Computed values

| Formula | Space group | Case | Method | Remark | Theoretical electronic band gap [eV] | measured |
|---|---|---|---|---|---|---|
| MnV2O4 | Fd-3m | - | optB86b-vdW | - | 0.0 | - |
| Sn2P2S6 | Pc | on the r2SCAN structure | PBEsol with ACBN0's U's | - | 2.4 | - |
| NH₄Cl phase III | - | - | B3LYP | - | 6.4 | - |
| orthorhombic PdSe₂ | Pbca | - | revPBE | it relaxed far from the starting structure | 1.3 | band gap 0.49 eV (layered pentagonal, 300 K, photoconductor spectral response) |